Cu2PF (P-4m2); PET-MAD-S 1.6 (machine-learned potential) (remark: without LO-TO splitting); highest optical phonon frequency at Γ: 423 cm-1
FeYAsS (P4/nmm), spins alternating (100) planes; SCAN; D(E) averaged from about 0.4 eV below to about 0.4 eV above E$_F$: 0.433 states/eV per atom; maximum spin magnetic moment on a single atom: 2.424 μB
zinc-blende BP (F$\bar{4}$3m), -1.5% uniaxial strain along [111]; PET-OMat-S (machine-learned potential); E(ε) − E(0): 3.048 meV per atom; uniaxial stress (tension positive): -5.640 GPa
smithsonite (ZnCO3) (R-3c), -3.6% uniaxial strain along [0001]; GW (G₀W₀@PBE); calculated smallest direct gap: 7.297 eV
body-centered cubic K; GGA-PBEsol; theoretical density: 0.918 g cm⁻³; mean nearest-neighbor separation: 4.512 Å; unit-cell parameter a: 5.210 Å; ⟨d⟩ from the K site to its 8 NNs: 4.512 Å; vs measured: density 860 kg/m³, or 0.86 g/cm³ (at STP), a = 5.225 Å
Sn5Ge3Si2 (Cm); revTPSS; atomic volume: 27.5 A^3/atom
Al2 Na2 Sb1 Si1 (P4mm); PET-OMat-S (machine-learned potential) (remark: without LO-TO splitting); highest optical phonon frequency at Γ: 310 cm-1
Mg2Zn3Se5 (R3m); LAK (remark: doubtful: it includes the strain energy of another functional's geometry); E$_f$: -1.10 eV atom⁻¹
O3 Ru1 Ti1 (R3c), at 7.5 GPa; PBE+D2; hole effective mass (harmonic mean over directions): 0.790 mₑ
monoclinic HfO$_2$; GGA-PBE; calculated smallest direct gap: 4.102 eV; vs measured: smallest direct gap 5.61 eV (monoclinic, powder, 300 K, diffuse reflectance)
Ba3SnTi2O9 (Amm2); TPSS; E$_f$: -2.90 eV atom⁻¹
AlGa2As3 (P3m1); MACE-MPA-0 (machine-learned potential); atomic volume: 23.5 A^3/atom
CdHgBr4, sheet; GGA-PBE; EA: 4.91 eV
As1 Ga4 In1 Sb4 (R3m), +2% biaxial strain in the (0001) plane, other dimensions held; PET-OMat-S (machine-learned potential); E(ε) − E(0): 7.654 meV per atom; mean in-plane stress (negative in compression): 1.929 GPa
La2 Lu2 O9 Y2 (P3m1), -2.4% uniaxial strain along [0001]; r²SCAN; calculated energy gap: 4.00 eV
F2 I2 Pb1 Sn1 (P4mm); PET-MAD-S 1.6 (machine-learned potential); E$_f$: -1.63 eV atom⁻¹